| Compound | Symmetry | Case | experiment | Method | Remark | Result |
|---|---|---|---|---|---|---|
| ordered NbW₀.₅Mo₀.₅C₂ | P3m1 | - | - | r2SCAN | - | DOS within ~0.2 eV of EF 0.419 states/eV per atom |
| tetragonal diplatinum silicide | - | applied [110]–[001] shear of +3.6% | - | MGGAC | - | DOS within ~0.2 eV of EF 0.238 states/eV per atom; average vF 10.99 10⁵ m/s |
| ZrHfN2 | R-3m | - | - | r²SCAN+SOC | - | DOS within ~0.2 eV of EF 0.306 states/eV per atom; average vF 8.491 10⁵ m/s |
| 1T-TaS2 | P-3m1 | - | - | r2SCAN | - | DOS within ~0.2 eV of EF 0.505 states/eV per atom; average vF 5.318 10⁵ m/s |
| ordered Ta₀.₅Nb₂.₅Ir | I4/mmm | - | - | PBEsol | - | DOS within ~0.2 eV of EF 0.842 states/eV per atom; modulus of rigidity (Hill average) 48.98 GPa; Young's modulus E in the Hill approximation 137.2 GPa; elastic stiffness c11 325.9 GPa; elastic stiffness c12 188.0 GPa; elastic stiffness c13 175.4 GPa |
| WFr₂OCl₅ | I4mm | ε_biax = +1% in the (001) plane | - | optB86b-vdW | doubtful: the average over energy may be far from the value at the Fermi level itself, and can even change the other way | DOS within ~0.2 eV of EF 0.525 states/eV per atom |
| Al₂CuNiCo | P3m1 | applied [0001]–[11̄00] shear of +3% | - | HSE06 | - | DOS within ~0.2 eV of EF 0.373 states/eV per atom; energy relative to the unstrained structure 1.783 meV/atom; shear component of the stress tensor 1.459 GPa |
| dichromium nitride | P6₃/mmc | - | - | revTPSS | - | DOS within ~0.2 eV of EF 1.007 states/eV per atom |
| PtNi | R3̄m | ε_biax = +2.25% in the (101̄0) plane | unstrained Ni0.5Pt0.5 (alloy, Fm-3m): ordered moment 0.28 μB (for Ni, magnetic diffuse neutron scattering) | HLE17 | - | DOS within ~0.2 eV of EF 0.848 states/eV per atom; average vF 4.306 10⁵ m/s; spin polarization P close to the Fermi level -61.54 %; max. atomic spin moment ms 0.855 Bohr magnetons |
| V₃N | P6₃22 | - | - | MS-B86bl | - | DOS within ~0.2 eV of EF 1.114 states/eV per atom |
| InLaSi₂ | P3̄m1 | ε_biax = -1.5% in the (112̄0) plane | - | AM05 | - | DOS within ~0.2 eV of EF 0.312 states/eV per atom |
| EuGe2-type barium disilicide | - | ε_biax = +0.75% in the (101̄0) plane | - | r²SCAN+rVV10+SOC | - | DOS within ~0.2 eV of EF 0.288 states/eV per atom; average vF 5.667 10⁵ m/s; energy relative to the unstrained structure 0.681 meV/atom; ⟨σ∥⟩ (tension positive) 0.713 GPa |
| Ge₇C | Cm | - | - | HSE06 | - | DOS within ~0.2 eV of EF 0.029 states/eV per atom |
| ordered Nb₀.₂Ta₀.₈ | I4/mmm | - | - | LDA | - | DOS within ~0.2 eV of EF 1.389 states/eV per atom |
| NiLaCa₂Sr | P4/mmm | - | - | r²SCAN+rVV10 | - | DOS within ~0.2 eV of EF 0.725 states/eV per atom |
| PbCdCu₂STe₃ | Cm | keeping the Cu₂CdGeSTe₃ lattice | - | PBEsol | - | DOS within ~0.2 eV of EF 0.160 states/eV per atom |